Calculated properties

Q: What does GGA-PBEsol give for NbCo2Al in P4/mmm, No. 123?
A: The elastic constant C13 is 158.3 GPa, the elastic constant C33 is 318.1 GPa, the elastic constant C44 is 125.7 GPa, the Drude plasma energy (mean over directions) is 5.318 eV, the Drude plasma energy (in the basal plane) is 5.281 eV and the Drude plasma energy (along c) is 5.391 eV.

Q: What does GGA-PBEsol give for GaAlSb2 in P-4m2, No. 115?
A: The elastic constant C13 is 39.21 GPa, the elastic constant C33 is 81.19 GPa, the elastic constant C44 is 38.26 GPa, the Poisson's ratio (Hill average) is 0.261, the Vickers hardness (empirical estimate) is 4.577 GPa and the longitudinal speed of sound in a polycrystal is 4.372 km/s.
Measurements on Al0.5Ga0.5Sb (alloy, F-43m) find a Knoop hardness of 335 kgf/mm² (polycrystal).

Q: What does GGA-PBEsol give for MgBeSe2 in P3m1, No. 156?
A: The elastic constant C13 is 36.09 GPa, the elastic constant C33 is 130.0 GPa, the elastic constant C44 is 16.47 GPa, the Poisson's ratio (Hill average) is 0.325, the longitudinal speed of sound in a polycrystal is 4.886 km/s and the transverse speed of sound in a polycrystal is 2.489 km/s.

Task: estimate the GGA-PBEsol result for 3R-calcium digermanide in R-3m, No. 166.
Answer: elastic constant C13 25.77 GPa, elastic constant C33 116.3 GPa, elastic constant C44 41.45 GPa, Poisson's ratio (Hill average) 0.202, longitudinal speed of sound in a polycrystal 5.009 km/s and transverse speed of sound in a polycrystal 3.061 km/s

Task: estimate the GGA-PBEsol result for elemental ruthenium (Ru).
Answer: elastic constant C13 192.0 GPa, elastic constant C33 708.1 GPa, elastic constant C44 206.5 GPa, Poisson's ratio (Hill average) 0.244, longitudinal speed of sound in a polycrystal 7.124 km/s and transverse speed of sound in a polycrystal 4.148 km/s
Measurements on it find a C13 of 168.2 GPa (hcp), a C33 of 624 GPa, a C44 of 189.2 GPa (hexagonal, single crystal, 293 K, ultrasonic), a Poisson's ratio of 0.251 (hcp), a longitudinal speed of sound of 6.534 km/s (298 K) and a transverse speed of sound of 3740 m/s (hcp).

Q: What does GGA-PBEsol give for AlB2-type ScB2 in P6/mmm (at 5 GPa)?
A: The elastic constant C13 is 91.96 GPa, the elastic constant C33 is 408.4 GPa, the elastic constant C44 is 208.9 GPa, the Poisson's ratio (Hill average) is 0.132, the longitudinal speed of sound in a polycrystal is 11.48 km/s and the transverse speed of sound in a polycrystal is 7.472 km/s.

Q: What does GGA-PBEsol give for aluminium nitride (AlN) (+3% biaxial strain in the (0001) plane)?
A: The elastic constant C13 is 98.94 GPa, the elastic constant C33 is 267.2 GPa, the elastic constant C44 is 120.8 GPa, the energy relative to the unstrained cell is 24.49 meV/atom, the mean in-plane stress, positive in tension is 11.92 GPa and the Poisson's ratio (Hill average) is 0.225.
In the lab, unstrained AlN (P63mc) shows a C13 of 98.9 GPa (single crystal, ultrasonic pulse-echo). In the lab, unstrained AlN (hexagonal, P63mc) shows a C44 of 118 GPa (single crystal, 298 K). In the lab, unstrained AlN (wurtzite, P63mc) shows a C33 of 389 GPa (298 K) and a Poisson's ratio of 0.23 (ceramic).

Q: What does GGA-PBEsol give for TiV2CN2 in P-6m2, No. 187?
A: The elastic constant C13 is 114.8 GPa, the elastic constant C33 is 809.0 GPa, the elastic constant C44 is 171.3 GPa, the largest spin moment on one atom is 0.338 μB, the Drude plasma energy (mean over directions) is 3.499 eV and the Drude plasma energy (in the basal plane) is 3.919 eV.

Q: What does GGA-PBEsol give for Hf2CuAl in P4/mmm, No. 123?
A: The elastic constant C13 is 105.7 GPa, the elastic constant C33 is 176.3 GPa, the elastic constant C44 is 79.49 GPa, the Drude plasma energy (mean over directions) is 4.231 eV, the Drude plasma energy (in the basal plane) is 4.620 eV and the resistivity times mean free path, ρλ (mean over directions) is 12.70 10⁻¹⁶ Ω m².

Task: estimate the GGA-PBEsol result for AgAl3 in I4/mmm, No. 139.
Answer: elastic constant C13 54.96 GPa, elastic constant C33 165.9 GPa, elastic constant C44 16.12 GPa, Poisson's ratio (Hill average) 0.371, longitudinal speed of sound in a polycrystal 5.140 km/s and transverse speed of sound in a polycrystal 2.326 km/s

Q: What does r²SCAN give for TiWC in P3m1, No. 156?
A: The elastic constant C13 is 131.1 GPa, the elastic constant C33 is 498.9 GPa, the elastic constant C44 is 111.7 GPa, the Drude plasma energy (mean over directions) is 1.561 eV, the Drude plasma energy (in the basal plane) is 1.498 eV and the Drude plasma energy (along c) is 1.680 eV.

Task: estimate the GGA-PBEsol result for TiMo2 in I4/mmm, No. 139.
Answer: elastic constant C13 127.8 GPa, elastic constant C33 344.1 GPa, elastic constant C44 73.20 GPa, Drude plasma energy (mean over directions) 6.375 eV, Drude plasma energy (in the basal plane) 7.105 eV and Drude plasma energy (along c) 4.579 eV

Q: What does GGA-PBEsol give for chalcopyrite GaAlAs2?
A: The elastic constant C13 is 52.07 GPa, the elastic constant C33 is 108.6 GPa, the elastic constant C44 is 52.96 GPa, the Poisson's ratio (Hill average) is 0.257, the Vickers hardness (empirical estimate) is 6.209 GPa and the longitudinal speed of sound in a polycrystal is 5.296 km/s.

Q: What does r²SCAN give for NbMo2 in I4/mmm, No. 139?
A: The elastic constant C13 is 146.4 GPa, the elastic constant C33 is 412.9 GPa, the elastic constant C44 is 83.05 GPa, the Drude plasma energy (mean over directions) is 7.269 eV, the Drude plasma energy (in the basal plane) is 7.520 eV and the Drude plasma energy (along c) is 6.738 eV.

Task: estimate the LDA result for hcp elemental sodium.
Answer: elastic constant C13 4.16 GPa, elastic constant C33 17.94 GPa, elastic constant C44 2.58 GPa, Poisson's ratio (Hill average) 0.337, longitudinal speed of sound in a polycrystal 3.438 km/s and transverse speed of sound in a polycrystal 1.706 km/s
When Na (Im-3m) is measured, the transverse speed of sound is 1.7 km/s (293 K). When Na (bcc, Im-3m) is measured, the Poisson's ratio is 0.342 and the longitudinal speed of sound is 3310 m/s.

Task: estimate the GGA-PBEsol result for TiTaIr2 in P4/mmm.
Answer: elastic constant C13 217.0 GPa, elastic constant C33 410.2 GPa, elastic constant C44 118.1 GPa, Drude plasma energy (mean over directions) 5.323 eV, Drude plasma energy (in the basal plane) 5.822 eV and Drude plasma energy (along c) 4.150 eV

Task: estimate the GGA-PBEsol result for TiNbC in R3m, No. 160.
Answer: elastic constant C13 115.6 GPa, elastic constant C33 273.2 GPa, elastic constant C44 10.78 GPa, Drude plasma energy (mean over directions) 4.460 eV, Drude plasma energy (in the basal plane) 4.286 eV and Drude plasma energy (along c) 4.789 eV

Task: estimate the GGA-PBEsol result for CuRhAl2 in P4/mmm, No. 123.
Answer: elastic constant C13 148.7 GPa, elastic constant C33 229.3 GPa, elastic constant C44 114.1 GPa, Drude plasma energy (mean over directions) 6.470 eV, Drude plasma energy (in the basal plane) 7.016 eV and Drude plasma energy (along c) 5.209 eV

Task: estimate the GGA-PBEsol result for rutile SnO2 in P42/mnm (+2.25% biaxial strain in the (001) plane).
Answer: elastic constant C13 118.8 GPa, elastic constant C33 401.5 GPa, elastic constant C44 80.46 GPa, energy relative to the unstrained cell 10.13 meV/atom, mean in-plane stress, positive in tension 5.962 GPa and Poisson's ratio (Hill average) 0.275
As measured, unstrained SnO2 (P42/mnm) has a C13 of 155.5 GPa (single crystal), a C33 of 449.6 GPa (single crystal) and a Poisson's ratio of 0.29 (298 K). As measured, unstrained SnO2 (cassiterite (rutile structure), P42/mnm) has a C44 of 103.1 GPa (298 K).

Task: estimate the r²SCAN result for PtAlCu2 in I-4m2.
Answer: elastic constant C13 169.7 GPa, elastic constant C33 225.3 GPa, elastic constant C44 80.51 GPa, Drude plasma energy (mean over directions) 7.131 eV, Drude plasma energy (in the basal plane) 6.316 eV and Drude plasma energy (along c) 8.530 eV

Task: estimate the GGA-PBEsol result for MgCdBeS3 in P3m1, No. 156.
Answer: elastic constant C13 47.63 GPa, elastic constant C33 143.2 GPa, elastic constant C44 13.75 GPa, Poisson's ratio (Hill average) 0.364, longitudinal speed of sound in a polycrystal 5.277 km/s and transverse speed of sound in a polycrystal 2.438 km/s

Q: What does r²SCAN give for TiNbN2 in P-6m2, No. 187?
A: The elastic constant C13 is 109.6 GPa, the elastic constant C33 is 789.7 GPa, the elastic constant C44 is 135.0 GPa, the Drude plasma energy (mean over directions) is 3.325 eV, the Drude plasma energy (in the basal plane) is 3.679 eV and the Drude plasma energy (along c) is 2.470 eV.
In the lab, Ti0.5Nb0.5N (alloy, Fm-3m) shows a plasma energy of 8.57 eV (film, ellipsometry) and a plasma energy of 8.67 eV (film, ellipsometry).

Task: estimate the LDA result for LiBeSb in P4/nmm, No. 129.
Answer: elastic constant C13 20.45 GPa, elastic constant C33 65.19 GPa, elastic constant C44 25.96 GPa, Poisson's ratio (Hill average) 0.271, longitudinal speed of sound in a polycrystal 4.156 km/s and transverse speed of sound in a polycrystal 2.331 km/s

Task: estimate the r²SCAN result for TiTaSi2 in R-3m.
Answer: elastic constant C13 121.8 GPa, elastic constant C33 174.1 GPa, elastic constant C44 98.07 GPa, Drude plasma energy (mean over directions) 4.555 eV, Drude plasma energy (in the basal plane) 4.647 eV and Drude plasma energy (along c) 4.366 eV

Q: What does GGA-PBEsol give for YScGaN3 in P3m1?
A: The elastic constant C13 is 100.1 GPa, the elastic constant C33 is 377.9 GPa, the elastic constant C44 is 79.09 GPa, the Poisson's ratio (Hill average) is 0.320, the longitudinal speed of sound in a polycrystal is 7.171 km/s and the transverse speed of sound in a polycrystal is 3.693 km/s.

Task: estimate the r²SCAN result for HfZrCN in P4/mmm, No. 123.
Answer: elastic constant C13 109.2 GPa, elastic constant C33 564.9 GPa, elastic constant C44 182.7 GPa, Drude plasma energy (mean over directions) 6.358 eV, Drude plasma energy (in the basal plane) 6.216 eV and Drude plasma energy (along c) 6.633 eV

Task: estimate the GGA-PBEsol result for wurtzite ZnO in P63mc.
Answer: elastic constant C13 111.9 GPa, elastic constant C33 216.3 GPa, elastic constant C44 35.29 GPa, Poisson's ratio (Hill average) 0.377, longitudinal speed of sound in a polycrystal 5.903 km/s and transverse speed of sound in a polycrystal 2.624 km/s
Experiment gives it a C13 of 105.1 GPa (single crystal, 300 K), a C33 of 210.9 GPa (zincite, single crystal, 298 K), a C44 of 42.5 GPa (hexagonal (6mm), single crystal), a Poisson's ratio of 0.348 (ceramic, 298 K, 1.8% porosity), a longitudinal speed of sound of 6.33 km/s and a transverse speed of sound of 2.84 km/s (Voigt-Reuss-Hill average of measured elastic constants).

Task: estimate the GGA-PBEsol result for HfZrCSi in P4/mmm, No. 123.
Answer: elastic constant C13 59.26 GPa, elastic constant C33 356.4 GPa, elastic constant C44 66.34 GPa, Poisson's ratio (Hill average) 0.253, longitudinal speed of sound in a polycrystal 5.920 km/s and transverse speed of sound in a polycrystal 3.405 km/s

Task: estimate the GGA-PBEsol result for scandium monoselenide (ScSe) in P63/mmc, No. 194 (on the lattice of ScTe).
Answer: elastic constant C13 22.64 GPa, elastic constant C33 70.14 GPa, elastic constant C44 32.46 GPa, Drude plasma energy (mean over directions) 2.992 eV, Drude plasma energy (in the basal plane) 2.670 eV and Drude plasma energy (along c) 3.549 eV

Task: estimate the GGA-PBEsol result for TiIrNiAl in P4mm.
Answer: elastic constant C13 181.3 GPa, elastic constant C33 242.3 GPa, elastic constant C44 106.2 GPa, Drude plasma energy (mean over directions) 4.799 eV, Drude plasma energy (in the basal plane) 4.460 eV and Drude plasma energy (along c) 5.415 eV

Task: estimate the r²SCAN result for hcp scandium.
Answer: elastic constant C13 28.62 GPa, elastic constant C33 96.82 GPa, elastic constant C44 24.54 GPa, Drude plasma energy (mean over directions) 3.785 eV, Drude plasma energy (in the basal plane) 3.068 eV and Drude plasma energy (along c) 4.914 eV
In experiments on Sc (P63/mmc), the C13 is 29.4 GPa (hcp, single crystal, 298 K), the C33 is 106.9 GPa (α, hcp, 300 K) and the C44 is 27.7 GPa (295 K, measured values compiled by Hearmon).

Q: What does r²SCAN give for Ti2RuCu in P4/mmm, No. 123?
A: The elastic constant C13 is 138.1 GPa, the elastic constant C33 is 224.6 GPa, the elastic constant C44 is 70.49 GPa, the Poisson's ratio (Hill average) is 0.328, the longitudinal speed of sound in a polycrystal is 6.016 km/s and the transverse speed of sound in a polycrystal is 3.043 km/s.